Computed values

At the r²SCAN level, the (0001) facet of LiMgPt₂Al₂ in P3̄m1 shows a workfunction of 3.20 eV.
At the r2SCAN+rVV10 level, the (010) facet of Ga₂TeS₂ in Cc shows a surface energy of 0.58 J m-2.
At the r²SCAN level, the (100) surface of Sr16Ge15TaO48 in Fm-3m shows a surface energy of 1.22 J m-2.
According to the study of adsorption in HSE06 (starting from r2SCAN's structures), the (01-12) surface of Ti3MoIr2 in P-3m1 has an energy of hydrogen adsorption with the Heyd–Scuseria–Ernzerhof (HSE06) functional of -1.374 eV.
According to r²SCAN, a neutral Vac_Co center in Co₆AlSi in P4/mmm has a change in total cell magnetization due to one vacancy of -1.61 Bohr magnetons.
At the r²SCAN level, Ca7MgIr16O48 in P-1 shows an enthalpy of formation of -1.37 eV atom⁻¹.
According to r2SCAN+rVV10, B6As in R-3m has a direction-averaged CLTE at 300 K (full QHA with r2SCAN) of 3.2 ×10⁻⁶ K⁻¹ and a proportion of the positive part of the thermal expansion coefficient α at 300 K cancelled by phonons with Grüneisen parameter γ < 0, from the r2SCAN functional of 1 %. In the lab, it shows a linear thermal expansion coefficient of 5.1 10⁻⁶/K (298 to 1280 K, synchrotron X-ray powder diffraction).
According to r²SCAN, ZrNbPd₆ in P4/mmm has an enthalpy of formation of -0.55 eV atom⁻¹.
According to r²SCAN, the (001) facet of ScNbO₂ in P2₁/m has an Ead (intact H₂, r2SCAN) of -0.72 eV.
According to a fit to the RPA's screening (on r2SCAN's bands), Sc3GaO6 in R-3 has an inverse screening radius of 1.45 Å⁻¹.
At the HSE level, NaFeSnO₄ in Pmc2₁ shows a calculated energy band gap of 2.92 eV.
At the RPBE level, the (001) facet of Ti₃O₄F in C2/m (slab: large) shows an adsorption energy of atomic hydrogen at the GGA-RPBE level of -0.376 eV.
At the r2SCAN+D4 level, ScTe₃ in Cmcm shows a density ρ of 6.31 g/cm^3, an E_hull (compound itself excluded from the hull) of 98 meV per atom and a Fermi-level density of states of 0.23 per eV per atom.
At the r²SCAN level, Y2PdGa in P21/m shows a mean atomic volume of 23.1 Å^3/atom.
At the r²SCAN level, the (101) surface of Cu6ZnAl3 in P21/m shows a surface energy of 1.22 J m-2.
According to r²SCAN, Co₂₈Al in I4̄3m has a density ρ of 8.79 g/cm^3, an energy of cohesion of 4.68 eV atom⁻¹ and a Fermi-level density of states of 0.62 per eV per atom.
At the the study of a defect (r2SCAN, against HSE06's band edges) level, a Cu_Ni center in NiSi₆₄ in R3̄m shows a defect formation enthalpy at mid-gap EF under the growth conditions most favourable to the defect of -0.15 eV.
At the HSE level, PdRh₂Se₄ in C2/m shows a calculated energy band gap of 0.00 eV.
At the r2SCAN+rVV10 level, Au₃In₂₀NbSe₃₂ in Cm (remark: the magnetic order is undecided) shows a maximum local magnetic moment of 1.35 Bohr magnetons, a saturation magnetisation μ_0M_s of 0.00 T, an abs((N_↑ − N_↓)/(N_↑ + N_↓)) at EF of 0.00 % and an energy by which FM order is favored over the best competing order of -3 meV per magnetic atom.
According to HSE, HgCdO2 in C2/m has a calculated direct gap Eg^dir of 1.99 eV and a calculated SOC-corrected band gap of 2.00 eV.
At the r2SCAN+rVV10 level, Bi₂GeO₅ in Cmc2₁ shows a density ρ of 8.24 g/cm^3, an E_hull (compound itself excluded from the hull) of -2 meV per atom and an energy of cohesion of 4.48 eV atom⁻¹.
At the HSE level, Tl₂Ti₃Sn(PO₄)₆ in R3 shows a mean atomic volume of 13.3 Å^3/atom.
At the r²SCAN level, orthorhombic barium metasilicate shows an enthalpy of formation of -3.23 eV atom⁻¹. Experiment gives BaSiO3 (P212121) a formation enthalpy of -1623.6 kJ/mol (298 K).
According to r²SCAN, Pd₅InSe₂ in I4/mmm has a mean atomic volume of 18.9 Å^3/atom.